Task: estimate the r2SCAN result for Ba8PtGa2 (C2/m).
Answer: electronic density of states at the Fermi level N(E_F) 0.58 per eV per atom

Task: estimate the r2SCAN result for rhombohedral Mg₉Sn₅ (R-3).
Answer: partial DOS of Sn 5s states at E_F per eV and Sn atom 0.00 and partial DOS of Sn 5p states at E_F per eV and Sn atom 0.010

Task: estimate the r2SCAN result for Ta4FeGe (P4/mcc).
Answer: electronic density of states at the Fermi level N(E_F) 0.57 per eV per atom

Q: What does r²SCAN+rVV10 give for orthorhombic Ba₂Sb₃ (Immm)?
A: The density of states at the Fermi energy including spin-orbit interaction is 0.42 per eV per atom.

Q: What does r2SCAN give for monoclinic Al₂O₈Si₂Sr (C2/c)?
A: The shear modulus is 31.6 GPa, the Young's modulus E is 85.1 GPa, the Poisson ratio (ν) is 0.34, the density ρ is 3.07 g cm⁻³, the inverse volume compressibility is 91.2 GPa and the elastic anisotropy index Aᵁ is 2.9.
Measurements on it find a density of 3.08 g/cm³ (monocelsian) and a bulk modulus of 84 GPa (monoclinic feldspar, single crystal, single-crystal XRD in diamond-anvil cell).

Q: What does r2SCAN give for orthorhombic BNbV₂ (Cmcm)?
A: The ε′(633 nm) is 4.4 and the imaginary part of the dielectric function at 633 nm is 26.

Task: estimate the r2SCAN result for rhombohedral IrNa₂O₆Te (R3).
Answer: Curie temperature 9.8 K, T_ord (mean field) 17 K, T_CW 17 K, magnon bandwidth W 22 meV, spin-wave stiffness 10 meV Å² and micromagnetic exchange constant 0.03 pJ/m

Q: What does r²SCAN+rVV10 give for triclinic C₈H₁₀BaN₄O₈ (P-1)?
A: The stiffness matrix element C45 is -7.4 GPa, the stiffness matrix element C46 is 13.0 GPa and the stiffness matrix element C56 is -6.3 GPa.

Task: estimate the r2SCAN result for rhombohedral Rh₁₂Si₆Sr (R-3m).
Answer: electric field gradient V_zz at Sr -2.79 ×10²¹ V/m², EFG asymmetry (Sr) 0.00, magnitude of the Sr quadrupole coupling constant 20.6 MHz, highest NQR transition frequency for Sr 3.43 MHz, electric field gradient V_zz at Si 2.84 ×10²¹ V/m² and EFG asymmetry (Si) 0.45

Task: estimate the r2SCAN result for cubic Cs (Im-3m).
Answer: average volume per atom 124 Å^3/atom
When it is measured, the volume is 111.66 Å³/atom (78 K, diffraction).

Task: estimate the r²SCAN shifted to the HSE06 gap result for rhombohedral IO₃Tl (R3m).
Answer: ordinary refractive index at 589 nm 2.24 and n (E ∥ c, λ = 589 nm) 2.04
In experiments on IO3Tl (phase not stated), the refractive index is 2.04 (at 532 nm, in the basal plane, 298 K) and the refractive index is 1.81 (at 1064 nm, along c, 298 K).

Task: estimate the r²SCAN+rVV10 result for In2GaSe4 (I-42m).
Answer: average volume per atom 28 Å^3/atom

Q: What does r²SCAN shifted to the HSE06 gap give for monoclinic Ga₂O₇Si₂ (C2/m)?
A: The long-wavelength limit of the optical refractive index n_∞ is 1.74, the ion-clamped dielectric constant is 3.01, the optical constant n at 589 nm is 1.75, the birefringence Δn at long wavelengths is 0.055, the birefringence at 589 nm is 0.059 and the Abbe number is 66.

Task: estimate the r2SCAN result for rhombohedral F₁₅Ga₃In₁₄O₈Pt₂ (R-3).
Answer: average volume per atom 16 Å^3/atom

Q: What does r²SCAN+rVV10 give for C15H9NO3 (P-1)?
A: The shortest C–H bond length is 1.08 angstrom, the shortest C–O bond length is 1.22 angstrom, the shortest C–N bond length is 1.36 angstrom and the nearest-neighbour C–C distance is 1.37 angstrom.

Task: estimate the r2SCAN result for tetragonal AlCuSi₂Sr (I-4m2).
Answer: heat of formation -0.4 eV per atom

Task: estimate the r2SCAN result for trigonal Au₂Ga₂LaZn (P-3m1).
Answer: small-sphere absorption in water over the 400–700 nm range 16 μm²/μm³ and small-sphere absorption in water over the 700–1350 nm range 5.4 μm²/μm³

Q: What does r2SCAN give for monoclinic C₅Co₃Y₄ (C2/m)?
A: The average volume per atom is 15 Å^3/atom.

Q: What does HSE06 give for ZnMoF6 (R-3)?
A: The max. abs. magnetic moment per Mo atom (within atomic spheres) is 1.13 μ_B.

Task: estimate the r2SCAN result for tetragonal PtRhSn₂Sr (P4/nmm).
Answer: R(450 nm) 51 %, R(550 nm) 61 %, R(633 nm) 67 % and R(650 nm) 67 %

Q: What does r2SCAN give for orthorhombic Ge₂HoRh (Immm)?
A: The average interband ε₂ between 800 and 2500 nm is 26.

Q: What does r2SCAN give for Sr2Ag4InGa3 (P-4m2)?
A: The mean Bader effective charge Q_B of Sr is 1.42 e, the mean Bader effective charge Q_B of Ag is -0.65 e, the mean Bader effective charge Q_B of In is 0.06 e and the mean Bader effective charge Q_B of Ga is -0.10 e.

Q: What does r2SCAN give for orthorhombic AgCrSe₃Sn (Cmcm)?
A: The c-axis hole mass m_h,c is 1.1 m0, the hole mass along the a-axis is 1.1 m0 and the hole effective mass along b is 1.1 m0.

Task: estimate the r²SCAN+U result for monoclinic CuO₆P₂ (C2/c).
Answer: heat of formation -2.0 eV per atom

Task: estimate the r2SCAN result for rhombohedral Co₃Hf₂Ru (R-3m).
Answer: mean Bader effective charge Q_B of Hf 1.46 e, mean Bader effective charge Q_B of Co -0.53 e and mean Bader effective charge Q_B of Ru -1.31 e

Q: What does r2SCAN give for monoclinic Al₉Ir₂ (P2₁/c)?
A: The 5d orbital population per Ir atom (occupied states) is 8.2, the band center ε_5d − E_F of occupied Ir states is -3.91 eV, the 3p orbital population per Al atom (occupied states) is 2.1 and the band center ε_3p − E_F of occupied Al states is -4.16 eV.

Task: estimate the r²SCAN+rVV10 shifted to the HSE06 gap result for tetragonal AtBr₄K (I4/mcm).
Answer: photon energy hν at the 1 per micron onset of direct absorption 2.90 eV, calculated offset of the absorption onset above the band gap 0.13 eV, photon energy hν at the 10 per micron onset of direct absorption 3.32 eV, direct contribution to the absorption coefficient at 589 nm 0.00 per μm and theoretical maximum power conversion efficiency of a 0.5 μm thick solar cell from direct absorption 5.2 %

Q: What does r²SCAN+rVV10 give for triclinic C₂₁H₁₆FN (P-1)?
A: The 2p orbital population per F atom (occupied states) is 5.3 and the DOS-weighted average of E − E_VBM over occupied F 2p states is -6.70 eV.

Task: estimate the r2SCAN result for CaNi4Cu (P-6m2).
Answer: unscreened plasma energy of the conduction electrons 4.03 eV, energy of the lowest plasmon mode 8.42 eV, plasmonic quality factor −ε_1/ε_2 at 633 nm 0.47, fraction of incident sunlight absorbed by an opaque specimen 36 %, VLT (10 nm film) 26 % and width of the photon-energy range with hyperbolic dispersion 0.00 eV

Task: estimate the r2SCAN result for natrochalcite-type Cu₂H₃O₁₀RbSe₂.
Answer: hole effective mass along b 3.0 m0 and m_h* (4° from a) 6.7 m0

Q: What does HSE06 give for FeO₄P-II?
A: The max. abs. magnetic moment per Fe atom (within atomic spheres) is 4.03 μ_B.
Measurements on FeO4P (Pnma) find an ordered moment of 4.15 μB (for Fe, at 2 K, by neutron diffraction, on a powder).

Q: What does r²SCAN+rVV10 give for KGeI2Cl (P21/m)?
A: The electric field gradient V_zz at Cl is 16.0 ×10²¹ V/m², the EFG asymmetry (Cl) is 0.11, the magnitude of the Cl quadrupole coupling constant is 31.7 MHz and the highest NQR transition frequency for Cl is 15.9 MHz.